LiMgVO4 (Cmcm)
functional: HSE06+D3
calculated smallest direct gap: 5.36 eV
expt.: band gap = 3.43 eV (powder, UV-Vis diffuse reflectance)

CsLaP4O12 (P21)
functional: HSE06+D3
calculated smallest direct gap: 7.26 eV

tetragonal SrO2 (strontium peroxide) (I4/mmm)
functional: HSE06
calculated smallest direct gap: 4.59 eV

monoclinic Cs3Nb2AsSe11 (Cc)
functional: vdW-DF2
calculated smallest direct gap: 1.15 eV